Calculated properties

compound	symmetry	case	method	remark	result	observed
Hf₅Fe₄Cu	P4/mmm	-	PET-OMat-S (machine-learned potential)	-	average volume per atom 15.7 A^3/atom	-
WMo₂VTe₈	P3m1	neutral Va_{Te} (site 6 of 8), periodic cell with 36 atoms	PBEsol+DMFT	-	maximum long-time d-shell magnetic moment in the paramagnetic phase 1.395 μ_B; max. instantaneous d moment 2.266 μ_B	-
Ba2HgAsBi	Cmc21	(100) surface, 9.5 Å film	vdW-DF3-opt2	-	IP 3.51 eV	-
Sc₃GeS₂	Immm	-	WC	-	DOS within ~0.2 eV of E_F 0.324 states/eV per atom	-
Sr2InRh3Sn4	P-4m2	neutral In-on-Sn antisite (site 2 of 3), 30-atom cell	hybrid DFT (HSE06)	-	DOS within ~0.4 eV of E_F 0.490 states/eV per atom	-
InAl₇As₈	Pmm2	neutral Vac_{As} (site 5 of 6), periodic cell with 32 atoms	DFT (LDA)	doubtful: the moment doesn't fit the electron count, so bands are partly filled on this k-mesh	total spin moment per cell 0.773 μ_B; largest on-site spin moment 0.052 μ_B	-
SrLaAgSe₃	C2/m	Hf_{La}, 1 out of 6	DFT (r2SCAN)	-	ΔE_sub 2.88 eV	-
CaZnSi2N4	I-4	-	MACE-MPA-0 (machine-learned potential)	-	Voigt–Reuss–Hill shear modulus 79.48 GPa; isotropic Young's modulus in the Voigt–Reuss–Hill (VRH) scheme 204.8 GPa; single-crystal elastic constant C11 310.5 GPa; single-crystal elastic constant C12 93.63 GPa; single-crystal elastic constant C13 137.3 GPa; single-crystal elastic constant C33 159.9 GPa	-
Pd₃Ag₈	C2/m	(001) surface, t_film = 9.8 Å	mBEEF	-	electron work function 4.37 eV	-
SrB2PtO6	R-3	Ge substituting for B, 25% Ge	HISS	-	theoretical highest occupied to lowest unoccupied eigenvalue gap 2.449 eV; total spin moment per cell 1 μ_B; largest on-site spin moment 0.176 μ_B	-
NiTa₂Se₆	-	Br_{Se} (site 2 of 3) in a sheet, 1 out of 18	DFT-PBEsol	doubtful	electron work function 4.95 eV	-
Cs₂TlTiCl₆	R3̄	neutral Tlᵢ, periodic cell with 30 atoms	DFT-PBEsol	-	total spin moment per cell 4 μ_B; largest on-site spin moment 1.130 μ_B	-
HfTiMoNi	-	(110) film, about 9 Å thick, with Co for the outermost Ni	DFT-PBEsol	-	DOS within ~0.2 eV of E_F 1.128 states/eV per atom; DOS spin polarization near E_F -4.77 %	-
CdSnSCl₂	Cmcm	O_{Cl}, 1 out of 12	r2SCAN0	doubtful	theoretical largest E_g near the Fermi energy 2.287 eV	undoped CdSnSCl2 (orthorhombic): band gap 2.87 eV
BaMgAg₂In₂	P3̄m1	-	DFT (r2SCAN)	-	formation enthalpy -0.34 eV per atom	-
NbW2Mo4	I4mm	(110) surface, 11.1 Å film	hybrid DFT (HSE06)	doubtful	DOS within ~0.2 eV of E_F 0.536 states/eV per atom	-
Rb₂CdF₂Cl₂	-	thin film exposing the (100) face, roughly 9 angstroms thick, using the ordered phase's crystallographic axes, outermost cadmium atoms replaced by mercury	DFT-PBEsol	-	⟨d_NN⟩ 2.462 Å; vertical height h between the lowest and highest atoms 7.420 Å; nearest-neighbor distance between a substituted site and the rest of the film 2.354 Å	-
Pb3O4	Pbam	Ir substituting for Pb (site 1 of 2), 1 in 12	HISS	-	total spin moment per cell 1 μ_B; largest on-site spin moment 0.622 μ_B	-
Y₂MnIr₄Si₃	P4̄m2	Sc_{Y}, 1 out of 8	DFT-PBEsol	not the ground state	DOS within ~0.4 eV of E_F 0.602 states/eV per atom; DOS spin polarization near E_F -10.52 %; total spin moment per cell 6.27 μ_B; largest on-site spin moment 1.714 μ_B	-
Ta₂VO₆	C2/m	S_{O} (next to 1 Ta), 1 out of 24	DFT-PBEsol	-	total spin moment per cell 12 μ_B; largest on-site spin moment 2.211 μ_B	-
chalcopyrite MgSiAs₂	I4̄2d	Pb_{Mg}, 1 out of 10	r2SCAN+rVV10	-	theoretical largest E_g near the Fermi energy 0.649 eV; theoretical highest occupied to lowest unoccupied eigenvalue gap 0.431 eV	undoped MgSiAs2 (I-42d): optical gap 1.83 eV (at an unstated temperature)
Sc₅Rh₂Au	Fmmm	neutral Vac_{Au}, periodic cell with 32 atoms	DFT (r2SCAN)	-	mean radial displacement of the defect's first coordination shell (positive outward) 0.055 Å; displacement d_max of the most displaced host atom 0.222 Å	-
RbIF	I4/mmm	(101) surface, 8.1 Å film	r2SCAN+SOC	-	surface energy σ 0.16 J/m2	-
CaNiIn2	Cmcm	(001) surface, 11.3 Å film	DFT (r2SCAN)	-	⟨d_NN⟩ 2.698 Å; slab thickness between the outermost nuclei 10.43 Å; shortest interatomic distance 2.614 Å	-
Sr₂CaAu₂	P4/mbm	Ta_{Ca}, 1 out of 6	HSEsol	-	DOS within ~0.4 eV of E_F 0.544 states/eV per atom	-
TiTe	P4/nmm	sheet, 2 layers	HSE06+D3(BJ)	-	DOS within ~0.2 eV of E_F 0.514 states/eV per atom	-
Zr₃Au	P4/mmm	(110) surface, t_film = 11.3 Å	DFT (r2SCAN)	-	⟨d_NN⟩ 2.955 Å; slab thickness between the outermost nuclei 9.073 Å; shortest interatomic distance 2.878 Å	-
SrSc₄Zn₅	P4/mmm	-	vdW-DF3-opt1	doubtful: it includes the strain energy of another functional's geometry	formation enthalpy -0.34 eV per atom	-
Ca₂Rh₃Ni	R3̄m	-	hybrid DFT (HSE06)	-	DOS within ~0.4 eV of E_F 0.545 states/eV per atom	-
Ba₂P	Fd3̄m	(001) surface, t_film = 9.8 Å	WC	-	electron work function 0.62 eV	-
In₄BiTe₃	I4/mmm	neutral Vac_{Te} (site 2 of 2), periodic cell with 32 atoms	DFT (r2SCAN)	-	DOS within ~0.4 eV of E_F 0.355 states/eV per atom	-
SrLa2Mg3Pd6Hg3	F222	-	AM05	-	DOS within ~0.4 eV of E_F 0.494 states/eV per atom	-